Néel temperature, by material and method

perovskite KVF3 (Pm-3m). In the lab it is 120 K (perovskite). Calculations give 109 K with r2SCAN+U+rVV10 fit to orders, Monte Carlo and 101 K with r2SCAN+U.

K2FeCl5·H2O (Pnma). In the lab it is 14 K (magnetic susceptibility). Calculations give 16 K with r2SCAN+U.

Ba2NiTeO6 (R-3m). Measurements give 8.6 K (roughly, by magnetometry, on a polycrystal). Calculations give 5.4 K with r2SCAN+U.

alpha-Co2SiO4. Measurements give 49.8 K (olivine, heat capacity), -224 °C, or 49 K and 50 K (olivine, approximate, neutron powder diffraction). Calculations give 34 K with r2SCAN+U.

orthorhombic LuFeO3. Experiment gives 623 K (orthorhombic, Fe sublattice ordering, hydrothermal sample) and 600 K (orthorhombic, approximate value). Calculations give 595 K with DFT (r2SCAN).

CoUO4 (Imma). In the lab it is 12 K (orthorhombic). Calculations give 10 K with r2SCAN+U.

Ba2MnTeO6 (Fm-3m). Measurements give 20 K. Calculations give 40 K with DFT (r2SCAN).

FeVMoO7 (P-1). Measurements give 10.8 K. Calculations give 3 K with r2SCAN+U.

CaCrO3 (Pnma). Experiment gives 90 K (by susceptibility and neutron diffraction, on a powder). Calculations give 80 K with r2SCAN+U.

α-MnS (Fm-3m). In the lab it is 152 K (α, heat capacity) and 160 K (fcc magnetic ion lattice). Calculations give 206 K with r2SCAN+rVV10 fit to orders, Monte Carlo and 182 K with r2SCAN linear response, Monte Carlo.

distorted infinite-layer CaFeO2. Experiment gives 420 K. Calculations give 402 K with DFT (r2SCAN) and 402 K with r2SCAN linear response, Monte Carlo.

LaCu3Fe4O12 (Im-3). In the lab it is 393 K (for Fe, of the Fe moments, together with a charge transfer between Cu and Fe), 370 K (perovskite, approximate) and 360 K (A-site-ordered quadruple perovskite, coincides with Cu-Fe charge-transfer transition). Calculations give 566 K with DFT (r2SCAN) and 566 K with r2SCAN linear response, Monte Carlo.

MnO2 (I4/m). Experiment gives 24.5 K (α, bulk). Calculations give 106 K with r2SCAN+U.

CuFeS2 (I-42d). Measurements give 800 K (chalcopyrite, approximate), 825 K (chalcopyrite), 550 °C, or 823 K (chalcopyrite) and 815 K. Calculations give 718 K with DFT (r2SCAN) and 717 K with r2SCAN linear response, Monte Carlo.

Rb2CoF4 (I4/mmm). In the lab it is 101 K (from the magnetic properties), 102.96 K (neutron scattering) and 103 K (K2NiF4 type). Calculations give 50 K with r2SCAN+U.

cubic perovskite RbCoF3. Measurements give 98 K. Calculations give 118 K with r2SCAN+U and 188 K with r2SCAN linear response, Monte Carlo.